DFT results

Ho2CoGe2 (C2/m)
functional: PBE
volume: 20 Å³ per atom

β-BiI (C2/m)
functional: PET-OMat-S+D3(BJ) (machine-learned potential)
volume: 39 Å³ per atom
measured: volume = 39.78 Å³/atom (diffraction)

BaSrIrO4 (I4mm), -4.5% uniaxial strain along [100]
functional: PBE
volume: 15 Å³ per atom

In2GaP3 (Cm)
functional: PBEsol
volume: 24 Å³ per atom